Simulation summary

According to HSE06@PBE, the rutile tin dioxide (001) surface (4.8 Å thick film) has an ionization potential of 7.6 eV. Measurements on SnO2 (P42/mnm) find an ionisation energy of 7.9 eV (valence band maximum relative to vacuum).
At the PBEsol level, the (010) surface of InAl3As4 (space group Cm) (6.1 Å film) shows an ionization potential of 5.3 eV.
According to WC, the Pb2SSe (110) surface (space group P4/mmm) (12.0 Å thick film) has an ionization potential of 4.4 eV.
According to r2SCAN, the VTaO5 (010) surface (space group P21/m) (9.3 Å thick film) has an ionization potential of 6.7 eV.
At the PBE level, the Si2GeSn (11-20) surface (space group R3m) (hydrogen-terminated film, 4.1 Å thick) shows an ionization potential of 5.0 eV.
According to HSE03, the AlBN2 (11-20) surface (space group R3m) (4.3 Å thick film) has an ionization potential of 5.4 eV.
According to HSE06+D3(BJ), the zinc-blende indium antimonide (110) surface (11.7 Å thick film) has an ionization potential of 4.9 eV. In experiments on it, the ionisation energy is 4.77 eV (single crystal, (110) face, 300 K, p-type, 5e14 cm-3, photoelectric emission).
At the HSE06@PBE level, a (110) slab of aluminum nitride (AlN) (space group F-43m) (7.8 Å thick film) shows an ionization potential of 6.4 eV. Experiment gives AlN (P63mc) an ionisation energy of 9.5 eV (air-exposed epitaxial film, unchanged after sputter and anneal, synchrotron ARUPS).
According to AM05, a Fe-for-W substitution (FeW) (next to 6 S) in a sheet of MoW2S4Se2 (16.7% Fe substitution) has an ionization potential of 4.8 eV.
According to HSE06, a (001) film of RbBH4 (about 10 Å thick (on the ordered crystal's own axes), with Cl for the outermost H) has an ionization potential of 4.6 eV.
At the PBE level, the calcium carbide-II (010) surface (space group C2/c) (8.2 Å thick film) shows an ionization potential of 5.3 eV.
At the r2SCAN level, the SiGe3 (11-20) surface (space group P3m1) (hydrogen-terminated film, 4.0 Å thick) shows an ionization potential of 5.6 eV.
At the PBE+D3 level, a sheet of alpha-SnO (space group P4/nmm) (1 layer) shows an ionization potential of 5.4 eV. In the lab, SnO (P4/nmm) shows an ionisation energy of 4.65 eV (film, p-type, measured in air, photoelectron spectroscopy in air).
At the HSE06 level, the wurtzite mercury selenide (11-20) surface (8.9 Å thick film) shows an ionization potential of 6.0 eV. Experiment gives HgSe (F-43m) an ionisation energy of 5.8 eV (photoelectric threshold).
At the PBE0@PBE level, the HfSnO4 (110) surface (space group I41md) (4.8 Å thick film) shows an ionization potential of 9.4 eV.
According to rev-vdW-DF2, a sheet of 3R-MoTe2 (space group R3m) (1 layer) has an ionization potential of 5.1 eV. Experimentally, MoTe2 (P63/mmc) has an ionisation energy of 4.9 eV ((0001) face, photoemission).
At the rev-vdW-DF2 level, an isolated sheet of ScHO2 (space group Cmc21) (layer number N = 1) shows an ionization potential of 5.4 eV.
According to r²SCAN+D4, a (100) slab of indium(I) iodide (InI) (space group Cmcm) (9.5 Å thick film) has an ionization potential of 5.4 eV.
According to PBE0@PBE, the wurtzite aluminum arsenide (11-20) surface (4.0 Å thick film) has an ionization potential of 6.5 eV. Experimentally, AlAs (F-43m) has an ionisation energy of 6 eV.
According to r2SCAN, a sheet of BN (space group Fmm2) (3 layers) has an ionization potential of 5.9 eV.
According to PBEsol, a (111) slab of lead fluoride (PbF2) (space group Fm-3m) (10.2 Å thick film) has an ionization potential of 6.6 eV.
At the HSE06@PBE level, the wurtzite zinc telluride (11-20) surface (6.5 Å thick film) shows an ionization potential of 6.0 eV. As measured, ZnTe (F-43m) has an ionisation energy of 5.79 eV.
According to PBEsol, the α-PbO2-type germanium dioxide (100) surface (8.6 Å thick film) has an ionization potential of 8.4 eV.
According to HSE06@PBE, the chalcopyrite zinc tin phosphide (110) surface (space group I-42d) (7.9 Å thick film) has an ionization potential of 5.6 eV. In experiments on ZnSnP2 (I-42d), the ionisation energy is 5.2 eV.